Calculated properties

We ran r2SCAN on Nb2BaLi2KAs4 (space group P-4m2) (remark: the magnetic order is undecided) and found that its net magnetization is 0.22 μ_B/atom.
Experimentally, AlFeCo2 (Fm-3m) has a saturation moment per atom of 1.175 μB (polycrystal, 10 K, M-H loop). We ran PBEsol on L21 AlFeCo2 and found that its net magnetization is 1.24 μ_B/atom.